DFT results

Calculations on CClLa$_{2}$(11$\bar{2}$0) surface (space group R$\bar{3}$m) (5.7 Å film) with GGA-PBE (remark: doubtful: it includes the strain energy of another functional's geometry) yield a surface energy per unit area of 1.1 J m-2. Calculations on nitrogen at the oxygen position in wurtzite OZn (space group P6$_{3}$mc) (1 in 18) with GGA-PBE yield a substitution energy of 4.6 eV. With GGA-PBEsol, we obtain for CdMg$_{2}$O$_{3}$ (space group R3) (remark: doubtful) a directional harmonic mean hole mass ⟨1/m$_{h}$*⟩⁻¹ of 0.918 m₀. With GGA-PBE, we obtain for an atomically thin sheet of ordered PtS$_{0.5}$Te$_{0.5}$ (space group R3m) (2 layers) (remark: doubtful) an electron work function of 4.6 eV. Calculations on orthorhombic GeMgN$_{2}$(100) surface (space group Pna2$_{1}$) (8.3 Å film) with LDA yield a CBM depth below vacuum of 3.7 eV. With MACE-MPA-0 (machine-learned potential), we obtain for Pb4SnSe3Te2 (space group R3m) a formation energy of -0.5 eV/atom. With LDA+SOC, we obtain for a sheet of Ga2SeS (space group P63mc) (2 layers) (remark: doubtful) a CBM depth below vacuum of 4.0 eV. Calculations on Al$_{2}$GaN$_{3}$ (space group P6$_{3}$mc) with LDA yield a theoretical widest gap in the density of states around E$_{F}$ of 3.117 eV and a theoretical gap between the highest occupied and lowest unoccupied levels of 3.117 eV. Experimentally, Al2GaN3 (alloy, P63mc) has a band gap of 4.87 eV (film, optical transmittance and reflectance).